formula  space group  case  experiment  method  remark  result
GdCl2  P63/mmc  -  -  r2SCAN+rVV10  -  calculated ΔE (lowest direct gap − fundamental gap, free-standing 1L) 0.80 eV; monolayer ionization potential 4.61 eV; vacuum-level shift from one side of a freestanding layer to the other 0.00 eV; calculated band gap shift of the free-standing single layer relative to the bulk 0.32 eV; 2D magnetization M2D of a freestanding layer 66.4 μB per nm²
monoclinic Hg2CdSe3  Cc  -  -  DFT-HSE06  -  calculated Eg (direct) 0.37 eV
α-GeTe  -  -  density = 6.19 g/cm³ (rhombohedral), cohesive energy = 589 kJ/mol (heats of formation)  r2SCAN+rVV10  -  ρ 6.11 g/cm^3; crystal binding energy relative to isolated atoms 3.32 eV atom⁻¹
cryolite-type Na3CuF6  -  -  -  r2SCAN+U+rVV10  the magnetic order is undecided  site magnetic moment (max.) 1.24 μB; magnetisation μ0M 0.20 T; magnetic energy difference ΔE = E_other − EFM (lowest-energy other order) 0.0 meV per magnetic atom
Au32N  Pm-3m  no spin  -  DFT-r2SCAN  -  calculated VBM–CBM gap 0.00 eV
tetragonal BaCu8P4  I4/m  B interstitial defect  -  DFT-r2SCAN  -  binding energy of a single interstitial B atom -1.81 eV; volume change on inserting one B atom 7.0 Å3; ΔM_tot of the cell on adding one B atom 0.00 μB
beta-MgMoO4(110) slab  -  -  -  DFT-r2SCAN  -  E_vac − E_VBM 7.16 eV
orthorhombic Y2Co2Al  Immm  -  -  DFT-PBEsol  -  total magnetic moment per atom 0.00 Bohr magnetons per atom
cubic Y2O3  -  -  -  DFT-r2SCAN  -  self-trapping energy of the hole polaron 0.511 eV; energy of the self-trapped hole level above the valence band maximum 1.53 eV
monoclinic MnFe7(PO4)8  Pm  -  -  r2SCAN+U  -  shear modulus 52 GPa; Young's modulus (Y) 121 GPa
Y3Ni7Ge4  Immm  -  -  DFT-r2SCAN  -  shear modulus 67 GPa; Young's modulus (Y) 171 GPa
tetragonal YPd5Al2  I4/mmm  -  -  DFT-r2SCAN  -  average volume per atom 15.7 Å³ per atom
hexagonal Sr(SH)Br  P63mc  -  -  r2SCAN+rVV10  -  ρ 3.21 g/cm^3; E_hull (compound itself excluded from the hull) 38 meV/atom; crystal binding energy relative to isolated atoms 3.76 eV atom⁻¹
MoSeS  P-3m1  -  -  HSE06+D3  -  total magnetic moment per atom 0.00 Bohr magnetons per atom
Ca3Bi2O  Pbam  (120) surface  -  r2SCAN+rVV10  -  E_surf 0.66 J/m^2
rhombohedral AgInSe2(21-34) slab  R-3m  -  -  DFT-r2SCAN  -  E_surf 0.31 J/m^2
tetragonal Cu16NbP15N32  I-4  -  -  r2SCANh  -  total magnetic moment per atom 0.00 Bohr magnetons per atom
tetragonal Bi2NiO6  P42/mnm  -  -  r2SCAN+U  -  total magnetic moment per atom 0.00 Bohr magnetons per atom
SmGa  Cmcm  -  -  DFT-r2SCAN  4f moments left out  total magnetic moment per atom 0.14 Bohr magnetons per atom
monoclinic Pd5Pt5Al2  C2/m  -  -  RPBE  -  energy of hydrogen adsorption with the revised Perdew–Burke–Ernzerhof (RPBE) functional -0.458 eV; RPBE Ead(CO) -1.57 eV; difference in adsorption energy (H minus CO) calculated with the RPBE functional 1.11 eV
cubic TiV2O4  Fd-3m  -  -  r2SCANh  -  calculated Eg (direct) 1.86 eV; ρ 4.66 g/cm^3; E_hull (compound itself excluded from the hull) -2 meV/atom
chalcopyrite CuGaTe2  -  -  -  HSEsol  -  total magnetic moment per atom 0.00 Bohr magnetons per atom
tetragonal NaCuTe2(001) slab  P4/nmm  -  -  DFT-r2SCAN  -  E_surf 0.20 J/m^2
orthorhombic Ba2In2O5  Ima2  -  volume = 16.97 Å³/atom (diffraction)  r2SCAN+rVV10  -  average volume per atom 16.8 Å³ per atom